Computed values

At the MS0 level, tetragonal HfZrN2O in I4mm shows an average volume per atom of 17.4 Å3/atom.
At the GAM level, B3N2P in I-4m2 (-0.75% biaxial strain in the (110) plane) shows an average volume per atom of 7.6 Å3/atom.
At the AM05 level, trigonal Ta4Mo5 in P-3m1 shows an average volume per atom of 16.2 Å3/atom.
According to PET-OMAD-S (machine-learned potential), chalcopyrite CuGaS2 in I-42d has an average volume per atom of 18.3 Å3/atom. When it is measured, the volume is 18.72 Å³/atom (diffraction).
At the DFT-HSE06 level, tetragonal SrSiN2 in I-42d shows an average volume per atom of 13.1 Å3/atom. When SrSiN2 (P21/c) is measured, the volume is 13.81 Å³/atom (diffraction).
According to GAM, Ba2AuO3 in Immm has an average volume per atom of 19.6 Å3/atom.
At the r2SCAN+D3(BJ) level, NbGeSe in P4/nmm (remark: doubtful: the cells may differ in a second way, such as a distortion that only some of them made, so their differences needn't come from the stated change) shows an average volume per atom of 17.6 Å3/atom.
At the DFT-PBEsol level, orthorhombic Cs3TaS2Se2 in Fmm2 shows an average volume per atom of 37.6 Å3/atom.
At the optPBE-vdW level, rhombohedral Cu2TeBr6 in R-3 shows an average volume per atom of 29.9 Å3/atom.
At the GAM level, rhombohedral CsRb2BiF6 in R3 shows an average volume per atom of 24.5 Å3/atom.
According to DFT-PBEsol, tetragonal Sc2CuRu in P4/mmm has an average volume per atom of 16.2 Å3/atom.
At the r2SCAN+SOC level, rhombohedral Nb6C3N in R3 shows an average volume per atom of 12.9 Å3/atom.
According to CHGNet 0.3.0 (machine-learned potential), monoclinic SiO2 (silica) in C2 (+0.75% uniaxial strain along [100]) has an average volume per atom of 17.5 Å3/atom. When unstrained SiO2 (P3221) is measured, the volume is 12.56 Å³/atom (298 K, diffraction).
According to EAM (force field), tetragonal WFe2Ni in P4/mmm (at 2.5 GPa) (remark: doubtful: it relaxed to a cell whose proportions differ from the given one's by over 8%) has an average volume per atom of 11.9 Å3/atom.
At the DFT-HSE06 level, tetragonal Ba2AgSbO6 in I4/m shows an average volume per atom of 14.5 Å3/atom.
According to DFT-PBEsol, tetragonal MgYPt2 in P4/mmm has an average volume per atom of 18.1 Å3/atom.